AlTlF4 [No. 123] by PBEsol -> volume 14 Å³ per atom; vs experiment: volume = 13.87 Å³/atom (diffraction)
Bi3LaO8 [No. 8], biaxial ε∥ = +1.5%, (100) plane by r2SCAN (remark: doubtful) -> hole mass (harmonic mean over directions) 2.682 m_e
VHfS4, 2D sheet, +0.8% in-plane uniaxial strain perpendicular to the shortest lattice vector by PBEsol -> transverse strain in the plane -0.118 %
Zr2HfS6 [No. 164] by SCAN -> calculated band gap 0.0 eV
In2O3 [No. 61], +0.75% [100]/[001] shear strain by r2SCAN -> mean distance to the nearest neighbour 2.128 Å, shortest distance from O to its first shell of neighbours 2.108 Å, longest distance from O to its first shell of neighbours 2.283 Å
B2 AgSc [No. 221] by PBEsol -> density 6.555 g/cm³, mean distance to the nearest neighbour 2.930 Å, lattice constant a 3.383 Å, mean distance from the Ag site to its 8 nearest neighbours 2.930 Å; vs experiment: a = 3.412 Å (CsCl type, 298 K)
MgMnSe2 [Cm], on the lattice of MgMnS2 by PBE -> magnetic moment 1.2 μB per atom
SnAg6Sb [No. 25] by PBE -> volume 20 Å³ per atom
GaLi2PTe [No. 123] by PBEsol -> density of states within about 0.2 eV of the Fermi level 0.254 states/eV per atom
YSc2InN4 [Pmm2], +1% biaxial strain in the (001) plane by r2SCAN -> lattice constant a 3.324 Å, lattice constant b 4.708 Å, lattice constant c 6.536 Å, density 5.677 g/cm³, mean distance to the nearest neighbour 2.290 Å, shortest distance from In to its first shell of neighbours 2.351 Å
ZnHgO2 [No. 156] by PBE -> volume 15 Å³ per atom
Co2NiSi6 [I4/mmm], -0.8% biaxial strain in the (110) plane by PET-OMAD-S (machine-learned potential) -> volume 12 Å³ per atom
GePb2C2 [No. 160] by r2SCAN+rVV10 -> volume 19 Å³ per atom
powellite (MoCaO4), biaxial ε∥ = -1.5%, (001) plane by PBEsol -> energy relative to the unstrained cell 3.229 meV/atom, mean in-plane stress, positive in tension -2.799 GPa
AlSc2InO6 [No. 146], biaxial ε∥ = +1%, (0001) plane by PBEsol -> hole mass (harmonic mean over directions) 1.138 m_e, mean in-plane stress, positive in tension 3.745 GPa
cubic CsPbBr3 [Pm-3m], -0.8% uniaxial strain along [111] by PBEsol -> calculated smallest direct gap 1.351 eV